DFT results

PET-MAD-S 1.6+D3(BJ) (machine-learned potential) predicts that CsCl-type rubidium bromide [Pm-3m] has a volume of 34.2 Å³ per atom. When RbBr (Fm-3m) is measured, the volume is 40.65 Å³/atom (diffraction).